Computed values

1. rhombohedral Sc₄PdNi₂Cu [R3̄m, no. 166]: vdW-DF-C09 density of states within about 0.2 eV of the Fermi energy 0.655 states/eV per atom
2. monoclinic ordered Sn₀.₇₅Si₀.₂₅O₂ [C2/m, no. 12]: DFT-PBEsol lowest optical phonon frequency at Γ (imaginary shown as negative) 116.0 cm^-1, mean κ_lat (T = 300 K) 18.25 W m-1 K-1, mean κ_lat of the monoisotopic crystal at room temperature 18.78 W m-1 K-1
3. cubic Li₂AgAl [F4̄3m, no. 216]: r2SCAN+SOC density of states within about 0.2 eV of the Fermi energy 0.308 states/eV per atom, Fermi velocity averaged over the Fermi surface 10.51 10⁵ m/s
4. orthorhombic Rb₃NaCuI₅ [Imm2, no. 44]: DFT-r2SCAN formation energy -1.43 eV per atom
5. Li2PbI4 [C2/m]: DFT-PBEsol lowest optical phonon frequency at Γ (imaginary shown as negative) 19.27 cm^-1, orientationally averaged electronic relative permittivity εr,∞ 4.817, static refractive index n(0) averaged over directions 2.195
6. rhombohedral TiSiC₂ [R3m, no. 160], uniaxial strain ∥ [0001]: +0.5%: rSCAN volume 11.7 Å³ per atom
7. rhombohedral LiClF₂ [R3̄m, no. 166]: RPA@r2SCAN formation energy -1.67 eV per atom
8. tetragonal BeOsSn [I4mm, no. 107]: DFT-PBEsol (remark: without LO-TO splitting) top zone-centre optical mode 445 cm^-1
9. rhombohedral Al₃B₂NP₄ [R3m, no. 160]: DFT-PBEsol formation energy -0.38 eV per atom
10. tetragonal ordered InP₀.₅Sb₀.₅ [I4̄2d, no. 122]: DFT-r2SCAN electron effective mass m* 0.03 mₑ
11. orthorhombic Ru₂RhNiAl₄ [Pmm2, no. 25]: optB86b-vdW density of states within about 0.2 eV of the Fermi energy 0.233 states/eV per atom
12. hexagonal CsBeAs [P6̄m2, no. 187]: PET-MAD-S 1.6 (machine-learned potential) compression modulus 38 GPa
13. Ti3In [I4/mmm], -1% uniaxial strain along [001]: DFT-PBEsol density of states within about 0.2 eV of the Fermi energy 0.964 states/eV per atom, Fermi velocity averaged over the Fermi surface 2.355 10⁵ m/s, E_strain 0.674 meV atom⁻¹, longitudinal stress in uniaxial tension (+) or compression (−) -1.276 GPa
14. ScPdCoGa [F-43m]: SevenNet-0 (machine-learned potential) (remark: not the ground state) volume 15.0 Å³ per atom
15. trigonal Ta₂WSiC₄ [P3m1, no. 156], (0001) biaxial strain, ε = +0.8%: OFR2 volume 13.0 Å³ per atom
16. tetragonal TiCoSb [P4/nmm, no. 129]: DFT-HSE06 (remark: without LO-TO splitting) top zone-centre optical mode 280 cm^-1 [experimental value: TiCoSb (half-Heusler, F-43m): highest zone-centre phonon = 264 cm⁻¹ (300 K, Raman spectroscopy)]
17. rhombohedral Na₃LuI₆ [R3, no. 146]: DFT-r2SCAN lowest optical phonon frequency at Γ (imaginary shown as negative) 37.21 cm^-1
18. body-centered tetragonal In, uniaxial strain ∥ [001]: -1%: DFT-HSE06 density of states within about 0.2 eV of the Fermi energy 0.382 states/eV per atom, Fermi velocity averaged over the Fermi surface 17.27 10⁵ m/s
19. TiSi [Cmcm]: PET-MAD-S 1.6 (machine-learned potential) volume 14.8 Å³ per atom
20. Mg3Zn2O5 [R-3m], +1.6% biaxial strain in the (0001) plane: DFT-PBEsol lowest optical phonon frequency at Γ (imaginary shown as negative) 91.03 cm^-1, mean κ_lat (T = 300 K) 7.614 W m-1 K-1, lattice thermal conductivity perpendicular to the c axis at room temperature 8.795 W m-1 K-1, c-axis κ_lat at room temperature 5.252 W m-1 K-1, mean κ_lat of the monoisotopic crystal at room temperature 7.765 W m-1 K-1
21. monoclinic ordered SrPb₂Sb₁.₅As₀.₅ [Cm, no. 8]: DFT-r2SCAN volume 34.3 Å³ per atom
22. triclinic Lu₃AgO₆ [P1̄, no. 2]: HSE12 (remark: without LO-TO splitting) top zone-centre optical mode 649 cm^-1
23. tetragonal PdAu₂InSb₂ [P4̄m2, no. 115]: PET-OMat-S (machine-learned potential) formation energy -0.08 eV per atom
24. tetragonal LaFe₂In₂B [P4/mmm, no. 123]: DFT-r2SCAN volumetric mass density 7.923 g/cc, average nearest-neighbor distance ⟨dNN⟩ 2.397 Å, lattice parameter a 4.109 Å, cell parameter along the c axis 6.096 Å, average Fe-site bond length (2 nearest neighbors) 2.055 Å